Q: What does vdW-DF-cx give for MoSi2-type Zr$_2$Pd (remark: without LO-TO splitting)?
A: The top zone-centre optical mode is 232 1/cm.

Q: What does PET-OMAD-S+D3(BJ) (machine-learned potential) give for ordered BeHgS$_{0.5}$Te$_{1.5}$ (Pmm2) (under biaxial strain of -3% in the (001) plane, other dimensions fixed) (remark: without LO-TO splitting)?
A: The top zone-centre optical mode is 549 1/cm.

Q: What does DFT (r2SCAN) give for wurtzite-derived Zn$_3$MoN$_4$ (under biaxial strain of -1% in the (001) plane) (remark: without LO-TO splitting)?
A: The top zone-centre optical mode is 855 1/cm.

Task: estimate the MACE-MPA-0 (machine-learned potential) result for PbTi$_4$O$_9$ (C2) (same cell size and shape as PbGe$_4$O$_9$) (remark: without LO-TO splitting).
Answer: top zone-centre optical mode 836 1/cm

Task: estimate the DFT (PBEsol) result for TiMn$_2$Ga (Fm$\bar{3}$m) (under biaxial strain of +2.4% in the (001) plane, other dimensions fixed) (remark: doubtful; without LO-TO splitting).
Answer: top zone-centre optical mode 273 1/cm

Q: What does DFT (r2SCAN) give for ordered Ga$_{0.5}$Al$_{0.5}$BN$_2$ (R3m) (remark: without LO-TO splitting)?
A: The top zone-centre optical mode is 1162 1/cm.

Task: estimate the MACE-MPA-0 (machine-learned potential) result for NaBVO$_4$ (I$\bar{4}$) (remark: without LO-TO splitting).
Answer: top zone-centre optical mode 850 1/cm

Q: What does BLYP give for MgIrGa (I4mm) (remark: without LO-TO splitting)?
A: The top zone-centre optical mode is 299 1/cm.

Q: What does DFT (PBEsol) give for PtAlO$_2$ (R$\bar{3}$m) (remark: without LO-TO splitting)?
A: The top zone-centre optical mode is 778 1/cm.

Q: What does DFT (PBEsol) give for Ba$_3$Zr$_2$PbO$_9$ (P$\bar{3}$m1) (under biaxial strain of -0.75% in the (0001) plane) (remark: without LO-TO splitting)?
A: The top zone-centre optical mode is 783 1/cm.

Q: What does DFT (PBEsol) give for beta′-molybdenum(VI) oxide (P2$_1$/c) (remark: without LO-TO splitting)?
A: The top zone-centre optical mode is 1018 1/cm.
When MoO3 (orthorhombic alpha, Pnma) is measured, the highest zone-centre phonon is 994 cm⁻¹ (powder, micro-Raman).

Task: estimate the DFT (PBEsol) result for ordered Sc$_2$In$_{0.5}$Al$_{0.5}$ (P$\bar{6}$m2) (remark: without LO-TO splitting).
Answer: top zone-centre optical mode 285 1/cm

Q: What does DFT (r2SCAN) give for MgCoGe (P4/nmm) (+1.5% biaxial strain in the (001) plane) (remark: without LO-TO splitting)?
A: The top zone-centre optical mode is 287 1/cm.

Task: estimate the PET-OMat-S (machine-learned potential) result for TaPd$_2$Al (P4/mmm) (under biaxial strain of -1% in the (001) plane) (remark: without LO-TO splitting).
Answer: top zone-centre optical mode 283 1/cm

Q: What does N12 give for KNa$_4$CuO$_2$Se (P4/mmm) (remark: without LO-TO splitting)?
A: The top zone-centre optical mode is 640 1/cm.

Task: estimate the Stillinger-Weber (force field) result for CdHg3Te4 (I-42m) (at 2 GPa) (remark: without LO-TO splitting).
Answer: top zone-centre optical mode 195 1/cm

Q: What does PET-MAD-S 1.6 (machine-learned potential) give for In$_4$NP$_3$ (P3m1) (remark: without LO-TO splitting)?
A: The top zone-centre optical mode is 522 1/cm.

Task: estimate the DFT-LDA result for MgLuCu$_2$ (Fm$\bar{3}$m) (remark: without LO-TO splitting).
Answer: top zone-centre optical mode 251 1/cm

Task: estimate the DFT (r2SCAN) result for ordered Sn$_{0.125}$Ge$_{0.25}$Si$_{0.625}$ (Pmm2) (remark: without LO-TO splitting).
Answer: top zone-centre optical mode 468 1/cm

Q: What does DFT (PBEsol) give for PdSi$_2$ (I4/mcm) (same cell size and shape as CoSi$_2$) (remark: without LO-TO splitting)?
A: The top zone-centre optical mode is 543 1/cm.

Task: estimate the DFT (PBEsol) result for RuCu$_2$Al (F$\bar{4}$3m) (remark: without LO-TO splitting).
Answer: top zone-centre optical mode 315 1/cm

Q: What does DFT (r2SCAN) give for CuCdAlS$_3$ (Cm) (remark: without LO-TO splitting)?
A: The top zone-centre optical mode is 470 1/cm.

Task: estimate the hybrid DFT (HSE06) result for BaAuIn$_3$ (I4mm) (remark: without LO-TO splitting).
Answer: top zone-centre optical mode 147 1/cm

Task: estimate the LDA+SOC result for HfTe (I4$_1$md) (remark: without LO-TO splitting).
Answer: top zone-centre optical mode 194 1/cm

Q: What does DFT (r2SCAN) give for LaYCu$_2$Se$_4$ (P$\bar{3}$m1) (remark: without LO-TO splitting)?
A: The top zone-centre optical mode is 326 1/cm.

Task: estimate the DFT (r2SCAN) result for Al$_6$PAs$_4$Sb (P3m1) (remark: without LO-TO splitting).
Answer: top zone-centre optical mode 436 1/cm

Q: What does rVV10+SOC give for MgAuCuGa (F$\bar{4}$3m) (remark: without LO-TO splitting)?
A: The top zone-centre optical mode is 237 1/cm.

Q: What does DFT (PBEsol) give for yttrium platinum antimonide (F$\bar{4}$3m) (remark: without LO-TO splitting)?
A: The top zone-centre optical mode is 186 1/cm.

Task: estimate the DFT (PBEsol) result for pyroxene-type BiGaO$_3$ (+2.4% uniaxial deformation along [001]) (remark: without LO-TO splitting).
Answer: top zone-centre optical mode 702 1/cm

Q: What does MACE-MPA-0 (machine-learned potential) give for SrPbP (P4/nmm) (remark: without LO-TO splitting)?
A: The top zone-centre optical mode is 286 1/cm.

Task: estimate the DFT (r2SCAN) result for Al3PSb2 (P3m1) (remark: without LO-TO splitting).
Answer: top zone-centre optical mode 433 1/cm

Q: What does DFT-LDA give for PtCu$_2$ (Fm$\bar{3}$m) (remark: without LO-TO splitting)?
A: The top zone-centre optical mode is 209 1/cm.